First-principles data

When C24H20ClNO2Se2 (space group P-1) is calculated with vdW-DF-cx (remark: doubtful: it includes the strain energy of another functional's geometry), the formation energy is 0.04 eV/atom.

We ran r2SCAN on In2HfSiO7 (space group Cm) (+1.6% uniaxial strain along [001], other dimensions held) and found that its energy difference ΔE with respect to the unstrained lattice is 1.541 meV atom⁻¹ and its tension-positive uniaxial stress is 2.688 GPa.

We ran PBEsol on Hf3B2 (space group P4/mbm) and found that its formation energy is -0.49 eV/atom.

When CsRbAg6Te4 (cesium rubidium silver telluride) (space group C2/m) (uniaxial strain ∥ [001]: -0.8%) is calculated with PBEsol, the computed bandgap is 1.51 eV.

We ran PBEsol+D3(BJ) on Ba2LuBiO6 (space group C2/m) and found that its formation energy is -2.67 eV/atom.

When C1 O2 (space group Pbcn) is calculated with SCAN+rVV10 (remark: doubtful), the hole eff. mass (directional harmonic avg.) is 3.668 m_0.

When Ti3Ni3GeSi2 (space group Imm2) (on the lattice of Ti3Pt3GeSi2) is calculated with r2SCAN, the energy at which optical absorption first reaches 10 per micrometre is 1.318 eV, the optical reflectivity at a wavelength of 589 nm is 56.42 %, the refractive index at a wavelength of 589 nm is 4.777, the 589 nm extinction coefficient is 3.237, the refractive index at a wavelength of 193 nm is 1.194 and the 193 nm extinction coefficient is 2.163.

We ran r2SCAN on beta′-TaRu (uniaxial strain ∥ [001]: +1.5%) and found that its mean atomic volume is 15.8 Å^3/atom. Experiment gives unstrained TaRu (P4/mmm) a volume of 15.37 Å³/atom (diffraction).